First-principles data

TiSiO₄ (titanium orthosilicate) [#65], (001) plane strained biaxially by +0.8%
functional: PBEsol
theoretical Eg: 0.92 eV

titanium chromium oxide TiCr₃O₆ [#146]
functional: PET-OMat-S (machine-learned potential)
remark: without LO-TO splitting
highest phonon wavenumber at q = 0 (without LO–TO splitting): 554 cm-1

SnGe₉Si₆ [#156], (0001) plane strained biaxially by +2.4%
functional: PBE
strain along the (0001) plane normal: -0.734 %

HfSnSeSTe2, sheet
functional: MACE-MPA-0 (machine-learned potential)
mean 2D Young's modulus: 36.87 N/m

Sn₂TiGeS₄Se₄ [#5]
functional: SCAN
volume per atom: 28.2 Å3/atom

CuCrS₂ (copper chromium disulfide) [#164]
functional: PET-OMat-S (machine-learned potential)
volume per atom: 15.2 Å3/atom
experimental value: CuCrS2 (R3m): volume 16.35 Å³/atom (300 K, diffraction)

HfSiO₄ (hafnium orthosilicate) [#216]
functional: RPBE
minimum optical phonon frequency ω_min at the Γ point (imaginary modes negative): 27.80 cm-1

Ga₄As₃P [#215]
functional: MACE-MPA-0 (machine-learned potential)
ΔHf: -0.37 eV/atom